First-principles data

We ran r2SCAN meta-GGA on Tm2S3 in Pnma and found that its volume is 21 Å³/atom. Experimentally, Tm2S3 (R-3c) has a volume of 24.11 Å³/atom (diffraction).
We ran HSE06 hybrid DFT on AlICl6 in C2 and found that its calculated band gap is 3.4 eV.
When PtCa2 in Fm-3m is calculated with DFT (PBEsol), the phonon-limited resistivity at 300 K is 12 μΩ cm.
We ran r2SCAN, at 300 K with vibrations on MgKBS3 in P213 and found that its volume at 300 K with vibrations by r2SCAN is 24.62 Å³ per atom.
When HfTe3 in C2/m is calculated with r2SCAN, from the Fermi surface, the mean plasma frequency is 3.69 eV.
We ran r2SCAN+U on La2NiMnO6 in P21/c and found that its volume is 12 Å³/atom.
We ran r2SCAN+rVV10 on BaAs in Fm-3m and found that its calculated band gap is 0.0 eV.
When Ti2Y2O7 in P21 is calculated with r2SCAN meta-GGA, the volume is 12 Å³/atom. Measurements on Ti2Y2O7 (Fd-3m) find a volume of 11.70 Å³/atom (293 K, diffraction).
We ran r2SCAN+rVV10 on LuInSn2 in P4/mmm and found that its mean absorption of a small sphere in water from 700 to 1350 nm is 2.5 μm² per μm³ and its mean absorption of a small sphere in water from 400 to 700 nm is 11.4 μm² per μm³.
We ran r2SCAN+rVV10 on SnPbSe2 in Pmn21 and found that its density is 7.18 g/cm³, its energy above competing phases is 20 meV/atom and its cohesive energy is 3.55 eV/atom.
We ran r2SCAN+rVV10 on CsIBr in I4/mmm and found that its density is 4.00 g/cm³, its energy above competing phases is 30 meV/atom and its cohesive energy is 2.60 eV/atom.
We ran r2SCAN meta-GGA on LiBa4O3 in R-3m and found that its energy of formation is -2.0 eV/atom.
When TiReTc2 in Fm-3m is calculated with PBEsol with the coupling to phonons, the Sommerfeld coefficient γ is 12.46 mJ/(mol K²).
We ran r2SCAN meta-GGA on AuCa2As in Fm-3m and found that its volume is 24 Å³/atom.
We ran Boltzmann equation in PET-MAD, on a structure that the potential relaxed and DFT didn't on 3R-CoAgO2 (temperature: 300) and found that its mean lattice thermal conductivity at 300 K by the Boltzmann equation in a learned potential is 74.67 W/(m K), its lattice thermal conductivity in its best direction at 300 K by the Boltzmann equation in a learned potential is 93.61 W/(m K), its lattice thermal conductivity in its worst direction at 300 K by the Boltzmann equation in a learned potential is 36.79 W/(m K), its ratio of the best direction's lattice thermal conductivity to the worst's at 300 K by the Boltzmann equation in a learned potential is 2.54, its mean lattice thermal conductivity with one isotope of each element at 300 K by the Boltzmann equation in a learned potential is 75.85 W/(m K) and its mean width of the phonons, as a share of their frequency, at 300 K by the Boltzmann equation in a learned potential is 0.4 %.
We ran rev-vdW-DF2 on LiNbO2 in P63/mmc and found that its volume is 10 Å³/atom. Experiment gives it a volume of 9.66 Å³/atom (diffraction).
When FeTi in Pm-3m is calculated with r2SCAN meta-GGA, the mean absorption of a small sphere in water from 700 to 1350 nm is 2.4 μm² per μm³ and the mean absorption of a small sphere in water from 400 to 700 nm is 6.3 μm² per μm³.
We ran DFT (PBEsol) on CdCs6C48 in Cmmm (wavelength: 633, thickness: 10) and found that its redness a* is 47, its yellowness b* is 7, its chroma C* is 47, its share of sunlight that a flat surface absorbs is 55 %, its transmittance of daylight through a film 10 nm thick is 93 % and its width of the hyperbolic range of photon energy is 1.11 eV.
When MnMgI6 in R3 is calculated with r2SCAN+rVV10, the net moment is 0.4 μB/atom.
When BaI4 in Cm is calculated with r2SCAN meta-GGA, the net moment is 0.0 μB/atom.
We ran r2SCAN meta-GGA on Na2CO3 in C2 and found that its density is 2.61 g/cm³ and its cohesive energy is 4.92 eV/atom. In the lab, Na2CO3 (C2/m) shows a density of 2.509 g/cm³ (specific gravity relative to water) and a cohesive energy of 2809.5 kJ/mol (enthalpy of atomisation at 298.15 K).
When Cs4SbP3 in Pmmm is calculated with a learned potential, harmonic, on a structure that the potential relaxed and DFT didn't, the lowest optical phonon at Γ (negative if imaginary) by a learned potential is -17 cm⁻¹, the highest phonon at Γ without the LO shift by a learned potential is 520 cm⁻¹, the lowest phonon among the waves that double the cell (negative if imaginary) by a learned potential is -20 cm⁻¹, the most imaginary phonon (negative, or 0 if there is none) by a learned potential is -20 cm⁻¹ and the top of the phonon spectrum by a learned potential is 520 cm⁻¹.
When Ba2HfTiN4 in P4mm is calculated with a calculation of effective masses (r2SCAN on HSE06's structure, without spin-orbit coupling), the mean hole mass in r2SCAN is 0.77 mₑ, the density-of-states mass of the electrons is 1.10 mₑ, the electron mass in the lightest direction is 0.24 mₑ, the electrons' distance to the next band at their edge is 0.52 eV, the density-of-states mass of the holes is 3.76 mₑ and the hole mass in the lightest direction is 0.52 mₑ.
We ran r2SCAN meta-GGA on antiferrodistortive TiSrO3 and found that its hole mass in the heaviest direction is 2.38 mₑ, its holes' distance to the next band at their edge is 0.00 eV, its electrons' least distance to the next band, among the states near their edge is 0.00 eV and its holes' least distance to the next band, among the states near their edge is 0.00 eV.